According to r2SCAN+rVV10, SrTa2O6 [#123] has an E_f of -3.31 eV atom⁻¹. According to r²SCAN, TaVCN [#44] has a ρ(300 K) of 69.6 micro-ohm cm. According to rVV10, PtNiS4 [#12] has a cell volume per atom of 17.7 Å³/atom. According to r²SCAN, BeZn2SeTe2 [#186] (at the lattice parameters of BeZn2STe2) (remark: without LO-TO splitting) has a top zone-centre optical mode of 539 cm^-1. At the PBEsol level, Sc2CuAl [P4/mmm] (remark: without LO-TO splitting) shows a top zone-centre optical mode of 284 cm^-1. At the PBEsol level, ZrNb2W [P4/mmm] shows a cell volume per atom of 18.0 Å³/atom. According to PBEsol+U, Zr2Co2BiSb [#115] ((2,2) superlattice) has a cell volume per atom of 18.3 Å³/atom. According to r²SCAN, VCo2Zn [P4/mmm] (+4.5% shear strain between [110] and [001]) has a lowest ω_opt(Γ) (< 0 if imaginary) of 180.5 cm^-1. According to r2SCAN+rVV10, Ga2Sc2AlN5 [#160] (remark: doubtful: it includes the strain energy of another functional's geometry) has an E_f of -1.29 eV atom⁻¹. According to HSE06, K3La3S3Te2Se [#8] has a cell volume per atom of 32.9 Å³/atom. At the PBEsol level, Ni7Al [#139] (-0.75% (100) biaxial strain) shows a cell volume per atom of 10.6 Å³/atom. According to PBEsol, RbInSe [#63] (+1% uniaxial deformation along [010]) has a cell volume per atom of 33.1 Å³/atom. At the vdW-DF3-opt1 level, Zr3Pt4As4 [#121] shows a calculated bandgap of 0.21 eV. According to HSE06, Si3N2O3 [#63] (remark: doubtful: it relaxed to a cell whose proportions differ from the given one's by over 8%) has an E_f of -1.83 eV atom⁻¹. At the rVV10 level, ZrSn2Se6 [#164] (remark: doubtful: the gap is so narrow that the bands may be inverted) shows a conduction-band effective mass of 0.43 m_e. At the PBEsol level, Cd4SnTe5 [I4/mmm] shows a B_0 of 54 GPa. At the HSE12s level, Zr2TiGa [#123] shows an average DOS within approximately ±0.2 eV of the Fermi level of 0.670 states/eV per atom and a ⟨v_F⟩ of 3.690 10⁵ m/s. According to PET-OMAD-S (machine-learned potential), TiSe2 [Pbcn] (-0.8% biaxial strain in the (001) plane) has a cell volume per atom of 20.6 Å³/atom. Experimentally, unstrained TiSe2 (P-3m1) has a volume of 21.60 Å³/atom (diffraction). According to N12, Mg2SeTe [#123] has an elastic constant C13 of 27.20 GPa, an elastic constant C33 of 111.6 GPa, an elastic constant C44 of 34.47 GPa, a ν_VRH of 0.222, a v_L (polycrystal) of 4.746 km s⁻¹ and a polycrystalline transverse sound velocity of 2.836 km s⁻¹. At the PBEsol level, Sr3Ga2SnSi [Imm2] shows a θ_D^el of 278.6 K. At the r2SCAN+D3(BJ) level, Bi2H2ClI3 [#156] shows a cell volume per atom of 26.3 Å³/atom. According to PBEsol+D3(BJ), wurtzite GaP (+1.2% (10-10) biaxial strain) has an E_strain of 3.310 meV atom⁻¹ and an average in-plane stress (tensile positive) of 2.200 GPa. According to r²SCAN, Mg2CdNd [#225] has a magnetic moment per atom of 0.94 μB per atom. According to SOGGA, CdHg5S4Te2 [#156] (+3% uniaxial deformation along [11-20]) has a cell volume per atom of 28.0 Å³/atom.